r2SCAN run on Na2LiCa6N3Se3 (C2/m), -1.5% biaxial strain in the (100) plane finished: atomic volume = 19.5 Å³ per atom
HSE06 run on ordered Rb₀.₅K₀.₅HI₂ (I422), -1.5% strain applied along the [100] axis finished: atomic volume = 37.7 Å³ per atom
MACE-MPA-0 (machine-learned potential) run on NbMoB₂ (Amm2) finished: atomic volume = 11.0 Å³ per atom
PBEsol run on calcium iridate (CaIrO₃) (P6₃22), +1.5% equibiaxial strain in (0001) finished: atomic volume = 13.7 Å³ per atom; vs measured: unstrained CaIrO3 (Cmcm): volume 11.34 Å³/atom (diffraction)
r2SCAN run on Ba₆MgCu (I4/mmm) finished: atomic volume = 50.5 Å³ per atom
PBEsol run on strontium arsenide (Sr₃As₂) (R3̄c) finished: atomic volume = 36.2 Å³ per atom
PBEsol run on Ga₂Al₄N₅P (P3m1) finished: atomic volume = 12.0 Å³ per atom
rigid-ion Morse (force field) run on ordered MgZr₀.₅Ti₀.₅O₃ (R3), +2% equibiaxial strain in (112̄0) finished: atomic volume = 11.3 Å³ per atom
HSE06+D3(BJ) run on Zr3Se2Te4 (P-3m1) finished: atomic volume = 26.4 Å³ per atom
Stillinger-Weber (force field) run on ordered Cd₀.₄Zn₀.₆S₀.₄Te₀.₆ (R3m), -1% equibiaxial strain in (0001) finished: atomic volume = 26.4 Å³ per atom
EAM (force field) run on W₄Mo₃ (R3̄m), +2.4% equibiaxial strain in (0001) finished: atomic volume = 16.3 Å³ per atom
TM run on orthorhombic tridymite (silica) (C222₁), +0.8% equibiaxial strain in (010) finished: atomic volume = 14.4 Å³ per atom; vs measured: unstrained SiO2 (C2221): volume 15.08 Å³/atom (diffraction)